DFT results

MACE-MPA-0 (machine-learned potential) predicts that Ti4O2PSe (P-6m2) has an E_f of -1.75 eV per atom. Experiment gives NaTaO3 (orthorhombic perovskite, Pnma) a band gap of 4.0 eV. DSH predicts that sodium tantalate (R-3) has a calculated minimum vertical band gap of 8.135 eV. GGA-PBEsol predicts that CdZn2SeTe2 (P2) (under uniaxial strain of +2.4% in the [010] direction, other dimensions fixed) (remark: without LO-TO splitting) has a highest-frequency Γ mode without LO–TO splitting of 190 cm-1. HSE gives Pt2B (P63/mmc) ([0001]–[11-20] shear strain: +3.38%) (remark: without LO-TO splitting) a highest-frequency Γ mode without LO–TO splitting of 544 cm-1. BEEF-vdW gives Sr2Sb2O2S3 (C2/m) a bulk modulus K of 43 GPa. WC predicts that Ge2Si (P3m1) has an E_f of 0.02 eV per atom. rMS-RPBEl predicts that ordered CdSe0.5Te0.5 (P3m1) has a V/N of 32.7 Å³/atom. SevenNet-0 (machine-learned potential) predicts that Y6CN2O3 (C2/m) has a shear modulus (VRH average) of 71.78 GPa, an E_Hill of 186.8 GPa, a highest zone-center phonon frequency of the computed cell of 471.5 cm-1, an energy of mixing ΔE_mix (reference states: Y2NO and Y2CO, both in space group R-3m) of -42.98 meV atom⁻¹, a Poisson's ratio (Voigt–Reuss–Hill average) of 0.301 and a v_L (polycrystal) of 6.577 km/s. GGA-PBEsol gives Ga3BP3Sb (P3m1) an E_f of -0.01 eV per atom. In experiments on BaSe3 (P-421m) at ambient pressure, the smallest direct gap is 1.7 eV (powder, optical absorption edge). GLLB-SC gives barium triselenide (P-421m) (at 1 GPa) a calculated minimum vertical band gap of 2.112 eV. SevenNet-0 (machine-learned potential) predicts that La5Si2O12 (C2/m) has a highest zone-center phonon frequency of the computed cell of 652.9 cm-1. r²SCAN gives Sr3Zn4 (Immm) a min. optical phonon freq. at Γ (imag. as negative) of 58.61 cm-1. HSE12 predicts that RbMgSb (P4/nmm) has a calculated minimum vertical band gap of 1.887 eV. r²SCAN predicts that Na2AcYS4 (P2/m) has an E_f of -2.12 eV per atom. r²SCAN gives RbMgSbI6 (P312) a cell length a of 7.685 Å, a cell length c of 8.150 Å, a ρ of 3.956 g/cm³ and a mean distance to the closest neighbouring atom of 3.030 Å. OFR2 gives MoPt2Ni (P4/mmm) an E_f of -0.24 eV per atom. GGA-PBEsol gives AgCu2Al (Pmm2) a bulk modulus K of 135 GPa. PET-OMat-S (machine-learned potential) predicts that Ti2CuAl3 (P3m1) has a bulk modulus K of 96 GPa. r2SCAN+SOC gives ZrNbSi2As2 (P4mm) a calculated band-gap energy of 0.00 eV. As measured, unstrained BiVO4 (I41/amd) has a volume of 14.63 Å³/atom (diffraction). revTPSS gives tetragonal zircon BVO (uniaxial strain ε = +3% along [001]) a V/N of 14.6 Å³/atom. HSE12 gives Lu2BiAsO8 (C2) (-2.4% biaxial strain in the (001) plane) a calculated minimum vertical band gap of 3.793 eV. PET-OMAD-S (machine-learned potential) gives NaLiSrBr4 (Cm) a θ_D from elastic constants of 127.0 K. HSE12s gives CrAlH6 (R-3) an effective mass of electrons of 0.72 mₑ. HISS+SOC predicts that CsH2N (Cm) has a calculated band-gap energy of 3.78 eV.